Simulation summary

Calculations on tetragonal potassium niobate (-3% [001] uniaxial strain) with DFT (r2SCAN) yield a V/N of 12.7 Å³/atom. When unstrained KNbO3 (P4mm) is measured, the volume is 12.98 Å³/atom (diffraction).
With DFT (PBEsol), we obtain for AgTlS (silver thallium sulfide) in P6̄m2, no. 187 a minimum optical phonon frequency ω_min at the Γ point (imaginary modes negative) of 54.60 1/cm.
Calculations on intermetallic HfZrNiGa₃ in R3m, no. 160 with PBEsol+DMFT yield a theoretical band gap of 0.00 eV.
Calculations on Ge₂SSe₃ in C2, no. 5 with DFT (r2SCAN) yield a me* of 0.85 m₀.
With DFT (PBEsol), we obtain for Ca3SeC3 in Cmmm a formation energy of -0.57 eV/atom.
Calculations on intermetallic V₂MoMn in F4̄3m, no. 216 with DFT (PBEsol) yield a minimum optical phonon frequency ω_min at the Γ point (imaginary modes negative) of 256.5 1/cm.
With PET-OMat-S (machine-learned potential), we obtain for intermetallic Mo₆Mn₄CoPd in I4/mmm, no. 139 (at the lattice parameters of V₆Mn₄CoPd) a minimum optical phonon frequency ω_min at the Γ point (imaginary modes negative) of -60.06 1/cm.
Calculations on Cd₂YAsO₆ in R3, no. 146 with r2SCAN+rVV10 yield a V/N of 12.0 Å³/atom.